DFT results

AsCaCdSbSr (Cmc2₁), +1% [100] uniaxial strain
functional: PBEsol
strain energy: 0.653 meV per atom
uniaxial stress (+ tensile, − compressive): 0.736 GPa

Ga₃O₈ScZn₂ (R-3m), lattice fixed to that of Zn₂AlGa₃O₈
functional: GW (G₀W₀@r2SCAN)
computed band gap E_g: 5.24 eV

Ag₂S₄SiZn (Pmn2₁), (001) in-plane biaxial strain of +1%
functional: PBEsol
remark: without LO-TO splitting
highest-frequency Γ mode without LO–TO splitting: 514 cm⁻¹

MgO (magnesium oxide) (P4₂/mnm), -0.5% [110] uniaxial strain
functional: SCAN+rVV10
computed smallest valence-to-conduction band gap at the same k-point: 4.125 eV
experiment: unstrained MgO (Fm-3m): band gap 7.7 eV (approximate)

Si (silicon) (C2/m), +2% [100] uniaxial strain
functional: SCC-DFTB (tight binding)
mean atomic volume: 21.5 A^3/atom
experiment: unstrained Si (Fd-3m): volume 20.02 Å³/atom (298 K, diffraction)

gamma-CuTi, (110) in-plane biaxial strain of +1.5%
functional: SevenNet-l3i5 (machine-learned potential)
remark: without LO-TO splitting
highest-frequency Γ mode without LO–TO splitting: 284 cm⁻¹

Li₂NaS₂Se₂V (Cmm2)
functional: PBEsol+DMFT
long-time d-shell moment in the paramagnet (maximum over sites): 0.066 μB
maximum instantaneous local moment of a d shell: 1.702 μB

GaAs (P42/mnm)
functional: HSE06
computed smallest valence-to-conduction band gap at the same k-point: 1.426 eV
experiment: GaAs (zincblende, F-43m): band gap 1.43 eV

Au3VSe4 (P-43m), +1.5% biaxial strain in the (110) plane
functional: r2SCAN
remark: without LO-TO splitting
highest-frequency Γ mode without LO–TO splitting: 286 cm⁻¹

Y2O2Se (P-3m1), +2.4% biaxial strain in the (0001) plane
functional: DD-RSH-CAM
computed band gap E_g: 3.92 eV

alpha-oxygen (O), pressure: 6 GPa
functional: HSE06+D3
maximum local spin moment: 0.831 μB

LiGaSSe (I212121)
functional: HSE06
computed smallest valence-to-conduction band gap at the same k-point: 3.698 eV
directional harmonic mean hole mass ⟨1/m_h*⟩⁻¹: 0.570 m₀